Crystal	Symmetry	Case	Method	Remark	Calculated Eg [eV]	expt.
trigonal Ba1 Cl6 In1 Li1	#149	(112̄0) surface, 6.6 Å film	HISS	-	5.35	-
monoclinic ordered Ga₀.₄Al₀.₆P	#5	-	PBEsol+D3(BJ)	-	1.45	-
orthorhombic Au1 Cs1 S1	#63	(010) surface, 8.4 Å film	PBEsol	-	1.77	-
tetragonal C4 Mo3 Ta3	#99	(110) surface, 8.8 Å film	r2SCAN+SOC	-	0.00	-
RbCl3	P-1	(100) surface, 22.0 Å film	HSE12s	doubtful: the run may have ended in a false, metastable or unconverged electronic or spin state	3.76	-
Pt4Cu5	I4/mmm	(001) surface, 7.6 Å film	HSE06	-	0.00	-
orthorhombic Ge1 Si2	#53	(001) surface, 11.0 Å film, hydrogen-capped	sX-LDA	-	1.19	-
orthorhombic Ga4 Pt1 Y1	#63	(110) surface, 4.1 Å film	GAM	-	0.00	-
tetragonal hafnium germanate	#125	-	TASK	-	5.47	-
orthorhombic Fe1 Hf1 P1	#62	(100) surface, 9.3 Å film	MS-PBEl	-	0.00	-
monoclinic ordered Cs₀.₅Rb₀.₅Ag₃Se₂	#8	-	HSEsol	-	0.82	-
monoclinic Ag1 Cu9	#12	(010) surface, 3.6 Å film	r2SCAN	-	0.00	-
tetragonal ordered Zr₀.₅Ti₀.₅SiO₄	#82	-	HSEsol	-	4.05	-
monoclinic Ca5 La1 N4	#12	-	HSEsol	-	0.00	-
Nb3Rh	Fm-3m	(110) surface, 4.5 Å film	HSE06	-	0.00	bulk Nb3Rh (Pm-3n): band gap 0 eV (a metal, no gap)
Zr8Ni	I4/mmm	-	HSE06	-	0.00	-
orthorhombic Au2 La1 Ni1	#63	(110) surface, 11.5 Å film	rev-vdW-DF2	-	0.00	-
Ag3ZnAl6	P-3m1	(10-10) surface, 7.6 Å film	PBEsol	-	0.00	-
monoclinic S8 Ta4 V1	#8	-	AM05	-	0.00	-
InHBr	C2/m	(001) surface, 8.9 Å film	HSE06	-	3.22	-
ScSeS	P-1	(110) surface, 11.5 Å film	HISS	-	2.60	-
orthorhombic Co2 Hf2 Zn1	#71	(100) surface, 8.0 Å film	LDA	-	0.00	-
stannite CuZn₂InS₄	-	(100) surface, 10.8 Å film	LDA	-	1.30	-
rhombohedral C4 Ti1 V1 Zr2	#160	(112̄0) surface, 6.3 Å film	HSE06	-	0.00	-